First-principles data

Task: estimate the GGA-PBEsol result for Zr2WN3 (C2/m).
Answer: volume 11 Å^3/atom

Task: estimate the MN15 result for rhombohedral BePb₄SSe₄ (R3m).
Answer: calculated direct band gap 2.932 eV

Q: What does GW (G₀W₀@PBEsol) give for trigonal ZnSnF₆ (P312)?
A: The calculated bandgap energy is 7.5 eV.

Task: estimate the r²SCAN result for stannite Cu₂MnSnSe₄.
Answer: magnetization M 0.6 μB/atom

Task: estimate the HISS result for hexagonal La₂Co₂I (P6̄m2).
Answer: calculated bandgap energy 0.0 eV

Task: estimate the GGA-PBEsol result for BeZn7S5Se3 (P3m1).
Answer: formation energy -0.8 eV atom⁻¹

Q: What does PET-OMat-S (machine-learned potential) give for tetragonal Sn₄CGe₃ (P4̄m2) (remark: metallic, and in good metals electrons carry most of the heat; the lattice part leaves out scattering by electrons, so may be too high)?
A: The lattice thermal conductivity at 300 K, averaged over x, y and z is 13.39 W m-1 K-1, the phonon thermal conductivity perpendicular to the c-axis at 300 K is 14.53 W m-1 K-1, the c-axis κ_lat at 300 K is 11.12 W m-1 K-1 and the directionally averaged lattice thermal conductivity at 300 K without isotope scattering is 14.35 W m-1 K-1.

Experiment gives GaN (zincblende, F-43m) at ambient pressure a band gap of 3.3 eV (0 K).
Q: What does HSEsol give for zinc blende GaN (external pressure of 4 GPa)?
A: The calculated direct band gap is 3.291 eV.

Q: What does HSE06+D3(BJ) give for rhombohedral Hf₃S₂SeTe₃ (R3) (remark: doubtful: the gap is so narrow that the bands may be crossed or inverted)?
A: The calculated direct band gap is 1.156 eV.

Q: What does HISS+SOC give for monoclinic Y₄S₄TeSe (C2/m)?
A: The volume is 29 Å^3/atom.

Q: What does GGA-PBEsol give for monoclinic Tl₂HfCl₂Br₄ (C2/m)?
A: The formation energy is -1.4 eV atom⁻¹.

Q: What does HISS give for tetragonal Ti₂Ni (I4/mmm) (+2.4% (001) biaxial strain)?
A: The wavenumber of the lowest-lying optical phonon at the Brillouin zone centre (negative if imaginary) is 161.7 cm^-1.

Q: What does HLE17 give for tetragonal MgCdZn₂Te₄ (P4̄2m)?
A: The calculated bandgap energy is 1.9 eV.

Task: estimate the rev-vdW-DF2 result for tetragonal MgInAlTe₄ (I4̄).
Answer: formation energy -0.5 eV atom⁻¹

Task: estimate the rev-vdW-DF2 result for tetragonal KRb₃Sr₄Bi₃As (I4mm) (remark: doubtful: it includes the strain energy of another functional's geometry).
Answer: ΔH_mix relative to KRb₃Sr₄Bi₄ (I4mm) and KRb₃Sr₄As₄ (I4mm) 8.124 meV atom⁻¹

Measurements on unstrained BaSbO3 (breathing-distorted cubic perovskite, Fm-3m) find a highest zone-centre phonon of 672 cm⁻¹ (powder, Raman scattering).
Task: estimate the HSE06 result for rhombohedral BaSbO₃ (R3̄) (-2.25% (112̄0) biaxial strain) (remark: without LO-TO splitting).
Answer: highest optical phonon frequency at Γ 667 cm^-1

Q: What does LDA give for tetragonal Ca₂CdAl₇ (P4mm)?
A: The mean density of states in a window of roughly ±0.2 eV centred on EF is 0.221 states/eV per atom.

Task: estimate the Stillinger-Weber (force field) result for ZnS (R3m) (+1.5% biaxial strain in the (0001) plane).
Answer: strain energy Es 2.545 meV atom⁻¹ and average in-plane stress (σxx + σyy)/2 (tensile > 0) 1.374 GPa

Q: What does r²SCAN+D3(BJ)-ATM give for tetragonal ScMo₅ (P4/mmm)?
A: The volume is 16 Å^3/atom.

Q: What does rVV10 give for CuAgB2O4 (C2)?
A: The incompressibility is 69 GPa.

Q: What does DSH give for HgZn3SSe3 (P3m1)?
A: The calculated bandgap energy is 1.6 eV.

Task: estimate the GGA-PBEsol result for tetragonal LaRu₂SiAs (I4mm) (-1% (001) biaxial strain).
Answer: wavenumber of the lowest-lying optical phonon at the Brillouin zone centre (negative if imaginary) 122.1 cm^-1

Q: What does r²SCAN give for tetragonal MgIn₂GeN₄ (I4̄2m)?
A: The electron effective mass is 0.14 m₀.

Task: estimate the MACE-MPA-0 (machine-learned potential) result for tetragonal MgNb₂Ti (P4/mmm).
Answer: wavenumber of the lowest-lying optical phonon at the Brillouin zone centre (negative if imaginary) 83.34 cm^-1

Q: What does AM05 give for monoclinic Ca₂N₂H (C2/c) (fixed Ba₂N₂H cell)?
A: The mean density of states in a window of roughly ±0.2 eV centred on EF is 0.662 states/eV per atom.

Task: estimate the LDA result for Cs2SnBrI3 (Immm).
Answer: volume 45 Å^3/atom

Q: What does PET-OMat-S (machine-learned potential) give for GeSi5N8 (F-43m) (+1.6% uniaxial strain along [111])?
A: The lattice thermal conductivity at 300 K, averaged over x, y and z is 57.57 W m-1 K-1, the phonon thermal conductivity perpendicular to the c-axis at 300 K is 57.90 W m-1 K-1, the c-axis κ_lat at 300 K is 56.91 W m-1 K-1 and the directionally averaged lattice thermal conductivity at 300 K without isotope scattering is 61.11 W m-1 K-1.

Q: What does PET-MAD-S 1.6 (machine-learned potential) give for Ta2WRu3 (Amm2)?
A: The Hill shear modulus is 46.25 GPa, the VRH Young's modulus is 130.6 GPa, the ν (Hill average) is 0.412, the isotropic aggregate VP is 4.510 km/s, the aggregate shear-wave velocity VS is 1.748 km/s and the elastic-constant Debye temperature TD is 236.5 K.

Q: What does HSE06 give for triclinic Cu₂InAlS₂Se₂ (P1)?
A: The calculated direct band gap is 1.770 eV.

Task: estimate the r²SCAN result for tetragonal SrAuCuSi₂ (I4̄m2) (uniaxially strained by +1.6% along [001]).
Answer: mean lateral strain ε_lat -0.518 %

Task: estimate the mBEEF result for tetragonal TiTaGe (P4/nmm).
Answer: mean density of states in a window of roughly ±0.4 eV centred on EF 0.559 states/eV per atom

Q: What does r²SCAN+D3(BJ) give for monoclinic Te₂PtS₆ (C2/m)?
A: The a-axis length is 11.62 angstrom, the lattice parameter b is 3.611 angstrom, the lattice constant c is 11.02 angstrom, the theoretical density is 4.985 g cm⁻³, the mean NN distance is 2.454 angstrom and the angle between the a and c axes of the conventional cell is 112.1 degrees.